With DFT-LDA, we obtain for cubic SiTi (space group Fm$\bar{3}$m) (-0.5% biaxial strain in the (001) plane) a lowest zone-center optical phonon frequency (negative if imaginary) of 417.0 cm^-1.
With GGA-PBEsol, we obtain for tetragonal BaCuTiO$_{4}$ (space group I4mm) (at 8 GPa) a cell volume per atom of 11.9 Å³/atom.
Calculations on tetragonal ZrO$_{2}$ (+3% uniaxial strain along [110]) with rigid-ion Morse (force field) (remark: doubtful) yield a ΔE vs. the undeformed cell of 18.91 meV per atom and a stress along the uniaxial loading direction (positive for tension) of 18.13 GPa.
With r²SCAN, we obtain for trigonal WTaS$_{3}$Se (space group P3m1) (on the lattice of WReS3Se) a theoretical E$_{gap}$ of 0.00 eV.
Calculations on 4H-SiC with RPBE yield a theoretical minimum vertical band gap of 3.384 eV. When SiC (cubic, F-43m) is measured, the smallest direct gap is 6.0 eV (300 K).
With PBEsol0, we obtain for AuBiCl4 (space group C2/m) a theoretical E$_{gap}$ of 2.41 eV.
Calculations on orthorhombic ordered Sn$_{0.5}$Si$_{0.5}$O$_{2}$ (space group Cmmm) (+1.5% biaxial strain in the (010) plane) with GGA-PBEsol yield a cell volume per atom of 10.2 Å³/atom.
Calculations on trigonal RuCo$_{2}$ (space group P$\bar{3}$m1) (on the lattice of FeCo2) with GGA-PBEsol yield a density of states within about 0.2 eV of the Fermi energy of 1.346 states/eV per atom, a Fermi-surface average of v$_{F}$ of 3.483 10⁵ m/s, a near-E$_{F}$ spin polarization of -12.64 %, a max. atomic spin moment m$_{s}$ of 1.121 μB, a free-carrier plasma energy averaged over all directions of 7.859 eV and a bare in-plane plasma frequency ω$_{p}$,ab of 8.235 eV.
With GGA-PBEsol, we obtain for Hf2Ti3VN6 (space group Cm) (+0.5% uniaxial strain along [001]) an a-axis lattice constant of 13.29 angstrom, a b of 3.042 angstrom, a lattice constant c of 6.107 angstrom, a theoretical density of 8.789 g cm⁻³, an average nearest-neighbour interatomic distance of 2.085 angstrom and a shortest Hf–neighbor distance in the first coordination shell of 2.095 angstrom.
With PW91, we obtain for BeY2As2Te (space group P-6m2) an enthalpy of formation of -0.86 eV atom⁻¹.
With GGA-PBE, we obtain for an ultrathin sheet of ordered Hf$_{0.5}$Zr$_{0.5}$S$_{0.75}$Se$_{1.25}$ an E$_{vac}$ − E$_{VBM}$ of 5.68 eV.
With HSE06@PBE, we obtain for trigonal MgZn$_{2}$O$_{3}$ (space group P3m1) a theoretical minimum vertical band gap of 2.991 eV. Experiment gives MgZn2O3 (alloy, P63mc) a band gap of 3.99 eV (film, optical transmission).